Simulation summary

[r2SCAN] MgWSe4 in P2/c: calculated density = 6.112 g/cm3, average nearest-neighbor distance = 2.458 angstrom, unit-cell parameter a = 5.935 angstrom, b-axis lattice constant = 7.597 angstrom, lattice parameter c = 6.315 angstrom, β (conventional cell) = 90.63 deg
[HSE06] monoclinic HgLi₂S₃SiTe in Cm: calculated density = 4.243 g/cm3, average nearest-neighbor distance = 2.304 angstrom, unit-cell parameter a = 8.128 angstrom, b-axis lattice constant = 7.937 angstrom, lattice parameter c = 6.869 angstrom, β (conventional cell) = 124.5 deg
[PBEsol] tetragonal GaW₂ in I4/mcm: calculated density = 16.07 g/cm3, average nearest-neighbor distance = 2.562 angstrom, unit-cell parameter a = 6.049 angstrom, lattice parameter c = 4.942 angstrom, mean distance d_avg of the 10 nearest atoms from the Ga site = 2.580 angstrom
[r2SCAN] monoclinic Cu₂GaInS₃Se in Cm: calculated density = 4.903 g/cm3, average nearest-neighbor distance = 2.333 angstrom, unit-cell parameter a = 7.789 angstrom, b-axis lattice constant = 7.748 angstrom, lattice parameter c = 6.697 angstrom, β (conventional cell) = 125.3 deg
[r2SCAN] cubic FeNi₃S₄ in P4̄3m (remark: doubtful): calculated density = 4.377 g/cm3, average nearest-neighbor distance = 2.192 angstrom, unit-cell parameter a = 5.151 angstrom, mean distance d_avg of the 4 nearest atoms from the Fe site = 2.179 angstrom
[r2SCAN] Al2SSe2 in Imm2: calculated density = 3.332 g/cm3, average nearest-neighbor distance = 2.280 angstrom, unit-cell parameter a = 3.828 angstrom, b-axis lattice constant = 11.40 angstrom, lattice parameter c = 5.571 angstrom, mean distance d_avg of the 4 nearest atoms from the Al site = 2.367 angstrom
[PBEsol] tetragonal AuO₄Re in I4̄: calculated density = 6.266 g/cm3, average nearest-neighbor distance = 1.838 angstrom, unit-cell parameter a = 4.692 angstrom, lattice parameter c = 10.77 angstrom, mean distance d_avg of the 4 nearest atoms from the Au site = 2.230 angstrom
[r2SCAN] tetragonal HfN₂Ti in I4₁/amd: calculated density = 9.910 g/cm3, average nearest-neighbor distance = 2.187 angstrom, unit-cell parameter a = 4.403 angstrom, lattice parameter c = 8.794 angstrom, mean distance d_avg of the 6 nearest atoms from the Ti site = 2.195 angstrom
[r2SCAN] rhombohedral As₇B₂Ga₂In₃ in R3m: calculated density = 5.409 g/cm3, average nearest-neighbor distance = 2.342 angstrom, unit-cell parameter a = 3.975 angstrom, lattice parameter c = 69.34 angstrom, mean radius of the first coordination shell around the arsenic site = 2.429 angstrom
[r2SCAN+rVV10] Ge4S7O in Cm: calculated density = 3.860 g/cm3, average nearest-neighbor distance = 2.280 angstrom, unit-cell parameter a = 24.21 angstrom, b-axis lattice constant = 3.369 angstrom, lattice parameter c = 5.761 angstrom, β (conventional cell) = 103.6 deg
[r2SCAN] tetragonal GaIn in P4/mmm: calculated density = 6.904 g/cm3, average nearest-neighbor distance = 3.104 angstrom, unit-cell parameter a = 3.280 angstrom, lattice parameter c = 4.126 angstrom, mean distance d_avg of the 12 nearest atoms from the Ga site = 3.163 angstrom
[r2SCAN] monoclinic BiNa₃Sb₂Te₆ in C2/m: calculated density = 5.532 g/cm3, average nearest-neighbor distance = 3.132 angstrom, unit-cell parameter a = 7.672 angstrom, b-axis lattice constant = 13.29 angstrom, lattice parameter c = 7.999 angstrom, β (conventional cell) = 108.7 deg
[r2SCAN] trigonal CrCu₂O₂ in P3̄m1 (remark: not the ground state): calculated density = 6.313 g/cm3, average nearest-neighbor distance = 1.939 angstrom, unit-cell parameter a = 2.880 angstrom, lattice parameter c = 7.732 angstrom, mean radius of the first coordination shell around the copper site = 1.935 angstrom
[r2SCAN] BaSn2S3 in C2/c: calculated density = 4.043 g/cm3, average nearest-neighbor distance = 2.654 angstrom, unit-cell parameter a = 6.255 angstrom, b-axis lattice constant = 13.35 angstrom, lattice parameter c = 9.335 angstrom, β (conventional cell) = 97.10 deg; vs observed: BaSn2S3 (monoclinic): density 4.88 g/cm³ (calculated from X-ray cell)
[r2SCAN] PdZn2 in Fm-3m: calculated density = 7.755 g/cm3, average nearest-neighbor distance = 2.545 angstrom, unit-cell parameter a = 5.879 angstrom, mean distance d_avg of the 4 nearest atoms from the Zn site = 2.545 angstrom
[r2SCAN+D3(BJ)] rhombohedral Ag₂I₆Te in R3̄: calculated density = 5.707 g/cm3, average nearest-neighbor distance = 2.978 angstrom, unit-cell parameter a = 7.404 angstrom, lattice parameter c = 20.32 angstrom, mean distance d_avg of the 3 nearest atoms from the I site = 3.018 angstrom
[r2SCAN] tetragonal Ag₂Pt₅ in I4/mmm: calculated density = 17.92 g/cm3, average nearest-neighbor distance = 2.783 angstrom, unit-cell parameter a = 2.799 angstrom, lattice parameter c = 28.17 angstrom, mean distance d_avg of the 12 nearest atoms from the Pt site = 2.797 angstrom
[r2SCAN] tetragonal Mg₂SSe in I4̄2d: calculated density = 2.714 g/cm3, average nearest-neighbor distance = 2.487 angstrom, unit-cell parameter a = 5.807 angstrom, lattice parameter c = 11.59 angstrom, mean distance d_avg of the 4 nearest atoms from the Mg site = 2.514 angstrom
[r2SCAN] cubic GePt₄Si₃Ti₄ in P4̄3m: calculated density = 9.172 g/cm3, average nearest-neighbor distance = 2.539 angstrom, unit-cell parameter a = 5.890 angstrom, mean Ge–neighbor distance (4 nearest neighbors) = 2.584 angstrom, mean Si–neighbor distance (4 nearest neighbors) = 2.539 angstrom
[r2SCAN] hexagonal HfNPtZr in P6̄m2: calculated density = 12.76 g/cm3, average nearest-neighbor distance = 2.410 angstrom, unit-cell parameter a = 3.256 angstrom, lattice parameter c = 13.57 angstrom, mean distance d_avg of the 12 nearest atoms from the Pt site = 3.035 angstrom
[PBEsol] cubic Cd₃Nd in Fm3̄m (remark: not the ground state): calculated density = 8.648 g/cm3, average nearest-neighbor distance = 3.108 angstrom, unit-cell parameter a = 7.178 angstrom, mean Cd–neighbor distance (8 nearest neighbors) = 3.108 angstrom; vs observed: a = 7.169 Å (powder X-ray diffraction)
[r2SCAN] orthorhombic Al₂As₃Ga₂P in Cmm2: calculated density = 4.205 g/cm3, average nearest-neighbor distance = 2.411 angstrom, unit-cell parameter a = 7.948 angstrom, b-axis lattice constant = 7.948 angstrom, lattice parameter c = 5.616 angstrom, mean distance d_avg of the 4 nearest atoms from the P site = 2.391 angstrom
[PBEsol] triclinic BiBr₅IInRb₂ in P1: calculated density = 4.246 g/cm3, average nearest-neighbor distance = 3.015 angstrom, unit-cell parameter a = 8.053 angstrom, b-axis lattice constant = 8.229 angstrom, lattice parameter c = 8.239 angstrom, mean distance d_avg of the 6 nearest atoms from the Rb site = 3.552 angstrom
[r2SCAN] cubic Al₃As₄In in P4̄3m, ε_[001] = +1.6%, uniaxial: calculated density = 4.240 g/cm3, average nearest-neighbor distance = 2.491 angstrom, d_min(Al–first shell) = 2.474 angstrom, longest Al bond length in the first coordination shell = 2.474 angstrom, average transverse strain = -0.516 %
[r2SCAN] monoclinic BiInO₄ in P2/c: calculated density = 8.217 g/cm3, average nearest-neighbor distance = 2.092 angstrom, unit-cell parameter a = 4.947 angstrom, b-axis lattice constant = 5.876 angstrom, lattice parameter c = 5.395 angstrom, β (conventional cell) = 91.66 deg
[r2SCAN] monoclinic MgTe₄Zn₃ in Pm: calculated density = 5.079 g/cm3, average nearest-neighbor distance = 2.664 angstrom, unit-cell parameter a = 7.202 angstrom, b-axis lattice constant = 4.367 angstrom, lattice parameter c = 7.598 angstrom, β (conventional cell) = 90.03 deg
[r2SCAN] SrRh2Ge2 in I4/mmm: calculated density = 7.631 g/cm3, average nearest-neighbor distance = 2.617 angstrom, unit-cell parameter a = 4.191 angstrom, lattice parameter c = 10.87 angstrom, mean distance d_avg of the 4 nearest atoms from the Rh site = 2.447 angstrom; vs observed: a = 4.193, c = 10.724 Å (ThCr2Si2 type, X-ray powder diffraction)
[HSE06+D3] triclinic BrClHg₂I₄ in P1: calculated density = 5.153 g/cm3, average nearest-neighbor distance = 2.527 angstrom, unit-cell parameter a = 7.101 angstrom, b-axis lattice constant = 7.300 angstrom, lattice parameter c = 7.825 angstrom, mean shortest distance from Cl to any other atom = 2.341 angstrom
[PBEsol] tetragonal CoGa₅Zr in P4/mmm: calculated density = 7.573 g/cm3, average nearest-neighbor distance = 2.538 angstrom, unit-cell parameter a = 4.079 angstrom, lattice parameter c = 6.574 angstrom, mean distance d_avg of the 8 nearest atoms from the Co site = 2.409 angstrom
[r2SCAN] Y2SnGe in Pm: calculated density = 6.091 g/cm3, average nearest-neighbor distance = 2.924 angstrom, mean Sn–neighbor distance (9 nearest neighbors) = 3.079 angstrom, mean Ge–neighbor distance (9 nearest neighbors) = 3.075 angstrom
[PBEsol] tetragonal Ag₂AuTi in I4/mmm: calculated density = 11.66 g/cm3, average nearest-neighbor distance = 2.846 angstrom, unit-cell parameter a = 4.052 angstrom, lattice parameter c = 7.992 angstrom, mean distance d_avg of the 12 nearest atoms from the Ti site = 2.852 angstrom
[r2SCAN] Sn2CGe in Fmm2: calculated density = 5.304 g/cm3, average nearest-neighbor distance = 2.093 angstrom, unit-cell parameter a = 3.158 angstrom, b-axis lattice constant = 13.43 angstrom, lattice parameter c = 9.508 angstrom, mean radius of the first coordination shell around the tin site = 2.252 angstrom